First-principles data

| Compound | Symmetry | Case | Theory | Remark | Result | experiment |
|---|---|---|---|---|---|---|
| HgZnSSe | R3m | - | r2SCAN+D3(BJ)-ATM | doubtful: it includes the strain energy of another functional's geometry | formation energy -0.55 eV per atom | - |
| ordered Sn0.25Ge0.75Te | Pm | +1% biaxial strain parallel to (001) | DFT (LDA) | - | density of states within about 0.2 eV of the Fermi level 0.028 states/eV per atom; energy relative to the unstrained cell 1.286 meV/atom; mean in-plane stress, positive in tension 0.792 GPa | - |
| YCrGe3 | P63/mmc | - | DFT-PBEsol | - | density 6.838 g/cm³; mean distance to the nearest neighbour 2.555 Å; lattice constant a 6.005 Å; lattice constant c 5.580 Å; mean distance from the Y site to its 12 nearest neighbours 3.083 Å | - |
| scheelite strontium tungstate | I41/a | at a pressure of 7.5 GPa | HSE06@PBE | - | calculated smallest direct gap 6.339 eV | - |
| barium titanate | Amm2 | - | DFT-PBE | - | lattice constant a 3.980 Å; lattice constant b 5.773 Å; lattice constant c 5.818 Å; density 5.794 g/cm³; mean distance to the nearest neighbour 2.069 Å; shortest distance from Ti to its first shell of neighbours 1.855 Å | a = 3.99, b = 5.669, c = 5.682 Å (diffraction, on the paper's own axes); BaTiO3 (tetragonal, P4mm): density 5.9988 g/cm³ (single crystal, 298 K) |
| SnHgSeTe | - | two-dimensional structure, +1.5% in-plane biaxial strain | DFT-PBEsol | - | calculated smallest direct gap 0.470 eV | - |
| TaNb5C5 | Cm | - | DFT-PBE | - | density 8.711 g/cm³; mean distance to the nearest neighbour 2.150 Å; lattice constant a 5.491 Å; lattice constant b 9.501 Å; lattice constant c 5.477 Å; β of the conventional cell 109.7 ° | - |
| MgZnIn4O8 | F-43m | - | DFT-PBE | - | shear modulus (Hill average) 58.24 GPa; Young's modulus (Hill average) 152.4 GPa; elastic constant C11 192.0 GPa; elastic constant C12 103.0 GPa; elastic constant C44 69.73 GPa | - |